Simulation summary

HSE06@PBE predicts that MgCdZn2O4 (Pm) has a calculated energy gap of 2.4 eV.
GGA-PBE predicts that Cd6Se5Te (P3m1) has a G_VRH of 13.84 GPa, an E_VRH of 37.45 GPa, an elastic constant C11 of 61.82 GPa, an elastic constant C12 of 35.76 GPa, an elastic constant C13 of 29.17 GPa and an elastic constant C33 of 70.21 GPa.
GGA-PBEsol gives LuScTa2O8 (P2) a formation energy from the elements of -3.3 eV atom⁻¹.
GGA-PBE gives Heusler MnCo2Ga (Fm-3m) an atomic volume of 12 A^3/atom.
GGA-PBEsol gives Ba4Cu2P3Cl3 (C2/m) a formation energy from the elements of -1.2 eV atom⁻¹.
r²SCAN0 gives ZrSnS3Se (P3m1) (lattice parameters set to TiSnS3Se values) a calculated direct gap Eg,dir of 2.780 eV.
rev-vdW-DF2 gives GeBi2Sb2Te7 (P3m1) (biaxial ε∥ = +1%, (0001) plane) a lattice parameter a of 4.390 Å, a unit-cell edge length c of 23.57 Å, a mass density of 6.870 g/cm³, an average distance from each atom to its closest neighbor of 3.066 Å, a shortest Sb nearest-neighbour distance of 3.043 Å and a first-shell Sb bond distance (max.) of 3.207 Å.
GGA-PBE predicts that Si2CO6 (C2) (ε = +2% along [010], all other strain components zero) has an average distance from each atom to its closest neighbor of 1.498 Å, a shortest O nearest-neighbour distance of 1.397 Å and a first-shell O bond distance (max.) of 1.627 Å.
GGA-PBEsol predicts that L12 Pt3Ga has an incompressibility of 250 GPa.
PW91 gives ZrGeO4 (Cmmm) (external pressure of 3 GPa) an atomic volume of 11 A^3/atom. Measurements on ZrGeO4 (I41/a) at ambient pressure find a volume of 10.41 Å³/atom (diffraction).
GGA-PBE predicts that AgGa2S4 (I4/mmm) has a calculated energy gap of 0.0 eV.
vdW-DF-cx gives FeNiP2S6 (C2) a N(E) within ~0.2 eV of EF of 0.521 states/eV per atom, a degree of spin polarisation around EF of -82.06 % and a largest single-site spin moment (m_max) of 3.094 μ_B.
GGA-PBEsol predicts that MnTaNbO6 (P4_2nm) has a calculated energy gap of 0.5 eV.
GGA-PBEsol gives Li2ZrWO6 (P4/m) (remark: doubtful) a directional harmonic mean hole mass ⟨1/mh*⟩⁻¹ of 0.565 m_e.
r²SCAN predicts that Li8HfO6 (R-3) (biaxial ε∥ = +1.2%, (0001) plane) has a directional harmonic mean hole mass ⟨1/mh*⟩⁻¹ of 1.291 m_e.
DFT-LDA predicts that BeAl (P-6m2) (external pressure of 4 GPa) has an atomic volume of 12 A^3/atom.
GGA-PBE predicts that CsTiICl2 (P4/mmm) (-1.5% axial strain in the [100] direction) has a total magnetic moment per atom of 0.4 μB/atom.
GGA-PBE gives Ge5SiN8 (F-43m) an elastic constant C44 of 227.9 GPa, a Poisson's ratio (Hill) of 0.199, a Vickers hardness predicted by an empirical model of 25.95 GPa, a longitudinal sound velocity vl (polycrystalline) of 8.723 km/s, a polycrystalline transverse sound velocity of 5.348 km/s and a θD from the mean sound velocity of 817.6 K.
PBE+D3(BJ) predicts that ZrPtS4 (P2/m) (ε = -4.5% along [010], all other strain components zero) (remark: doubtful) has a conduction-band effective mass of 0.35 m_e.
MEAM (force field) gives w-AlN (biaxial ε∥ = +0.75%, (0001) plane) an atomic volume of 11 A^3/atom. As measured, unstrained AlN (P63mc) has a volume of 10.43 Å³/atom (diffraction).
PET-OMat-S (machine-learned potential) predicts that Ga3ScAl2N6 (P31m) has an elastic constant C44 of 86.72 GPa, a Poisson's ratio (Hill) of 0.269, a longitudinal sound velocity vl (polycrystalline) of 7.965 km/s, a polycrystalline transverse sound velocity of 4.480 km/s and a θD from the mean sound velocity of 652.3 K.
r²SCAN gives SrHfBi2Sb4 (P4/mmm) a calculated energy gap of 0.0 eV.
r²SCAN gives Li4NbNi3O8 (R-3m) a total magnetic moment per atom of 0.3 μB/atom.
GGA-PBEsol predicts that θ-TaN (P-6m2) (-1.5% biaxial strain in the (0001) plane) has a lattice parameter a of 2.882 Å, a unit-cell edge length c of 2.890 Å, a mass density of 15.57 g/cm³, an average distance from each atom to its closest neighbor of 2.204 Å, a shortest Ta nearest-neighbour distance of 2.204 Å and a first-shell Ta bond distance (max.) of 2.204 Å. When unstrained TaN (P-6m2) is measured, a = 2.934, c = 2.883 Å (powder XRD refinement). When unstrained TaN (phase not stated) is measured, the density is 14.1 g/cm³ (X-ray density).